Calculated properties

LDA predicts that Ta5WLi4 (Cmmm) has a volume of 16.2 Å³ per atom.
LAK predicts that fluorite-type PtAl2 (Fm-3m) has a volume of 17.3 Å³ per atom. Experiment gives it a volume of 17.20 Å³/atom (diffraction).
PET-OMAD-S (machine-learned potential) predicts that rhombohedral Mg3ZnSi2O8 (R-3m) has a volume of 9.5 Å³ per atom.
r²SCAN predicts that Al4N3P (P-43m) (at 16 GPa) has a volume of 11.6 Å³ per atom.